Calculated properties

1. HoMnO3 (space group P63cm): MS2 volume 12.1 Å³ per atom [expt.: volume = 12.43 Å³/atom (diffraction)]
2. La2Zr2O7 (space group Fd-3m): BEEF-vdW formation energy -3.54 eV per atom [expt.: formation enthalpy = -4102 kJ/mol (powder, 298 K, high-temperature oxide melt drop solution calorimetry)]
3. RbPSe6 (space group Pca21): PBE+D3 formation energy -0.34 eV per atom
4. pyrite-type osmium disulfide: r2SCANh computed band gap 0.87 eV [expt.: optical gap = 2.0 eV (pyrite, polycrystal)]
5. alpha-Sn (space group Fd-3m): r2SCAN0 elastic constant C33 78.1 GPa, elastic constant C44 40.2 GPa, elastic constant C66 40.2 GPa [expt.: C44 = 36.2 GPa (gray tin, 300 K)]
6. orthorhombic bixbyite manganese(III) oxide: HSE06+D3 computed least direct gap 2.26 eV [expt.: Mn2O3 (ζ, perovskite, P-1): band gap = 0.45 eV (direct)]
7. antifluorite Li2Te (space group Fm-3m): r2SCAN+rVV10 lattice constant a 6.481 Å [expt.: a = 6.51 Å (cF12)]
8. lacunar spinel GaNb4S8: BLYP net magnetic moment 0.00 μB per atom
9. ReB4 (space group P63/mmc): PBE0 formation energy -0.22 eV per atom
10. barite-type lead sulfate: r2SCANh formation energy -1.59 eV per atom [expt.: formation enthalpy = -920 kJ/mol (orthorhombic)]
11. millerite (nickel(II) sulfide): RPBE net magnetic moment 0.00 μB per atom
12. rock salt ytterbium monoselenide: r2SCAN cohesive energy 4.54 eV per atom
13. chalcopyrite copper gallium sulfide: r2SCANh (remark: the highest of several in any direction) LO phonon at Γ 399 cm⁻¹
14. triclinic silver molybdenum oxide Ag6Mo10O33 (space group P-1): HSE06+D3 computed band gap 3.29 eV
15. tetragonal intermetallic GdAg2 (space group I4/mmm): PBE+D3 volume 21.2 Å³ per atom [expt.: volume = 21.84 Å³/atom (diffraction)]
16. CoBr2 (space group P-3m1): HSEsol static dielectric constant 5.7
17. tetragonal potassium superoxide: r2SCAN+rVV10 net magnetic moment 0.33 μB per atom
18. delafossite copper gallium oxide: RPBE (remark: without LO-TO splitting) highest zone-center phonon frequency 654 cm⁻¹ [expt.: highest zone-centre phonon = 729 cm⁻¹ (rhombohedral delafossite, Raman spectroscopy)]
19. tetragonal vanadium germanide V5Ge3 (space group I4/mcm): SCAN (remark: in its own antiferromagnetic order) net magnetic moment 0.00 μB per atom
20. forsterite (Mg2SiO4) (space group Pnma): PBE lattice constant a 10.326 Å, lattice constant b 6.049 Å, lattice constant c 4.801 Å [expt.: a = 10.187, b = 5.977, c = 4.75 Å (298 K, diffraction, on the paper's own axes)]
21. orthorhombic chromium monoboride (space group Cmcm): PBE0 volume 8.3 Å³ per atom [expt.: volume = 8.50 Å³/atom (diffraction)]
22. rhombohedral arsenic triiodide (space group R-3): MS2 lattice constant a 7.324 Å, lattice constant c 21.519 Å [expt.: a = 7.18 Å (hR8)]
23. monoclinic intermetallic Ni3Sn4 (space group C2/m): r2SCAN bulk modulus 113 GPa
24. AgAlTe2 (space group I-42d): revTPSS volume 30.4 Å³ per atom [expt.: volume = 29.31 Å³/atom (diffraction)]
25. B1 scandium nitride: HSE06+D3 computed least direct gap 1.92 eV [expt.: smallest direct gap = 2.1 eV (rock-salt)]
26. orthorhombic La4310 (space group Cmce): B3LYP volume 12.7 Å³ per atom [expt.: volume = 12.16 Å³/atom (diffraction)]
27. strontiofluorite (strontium fluoride): revTPSS lattice constant a 5.815 Å [expt.: a = 5.8 Å (300 K)]
28. lillianite (Pb3Bi2S6): r2SCAN+D4 volume 26.0 Å³ per atom [expt.: volume = 25.89 Å³/atom (diffraction)]
29. YAlO3 (space group Pnma): RPBE lattice constant a 5.431 Å, lattice constant b 7.505 Å, lattice constant c 5.252 Å [expt.: a = 5.33, b = 7.37, c = 5.18 Å (on the paper's own axes)]
30. A15 Zr3Au: BEEF-vdW formation energy -0.30 eV per atom
31. orthorhombic lanthanum nickel boride LaNi12B6 (space group Cmc21): PBE0 Debye temperature 548 K
32. rock salt barium telluride, structure from r2SCAN with the rVV10 vdW correction: r2SCANh computed band gap 2.44 eV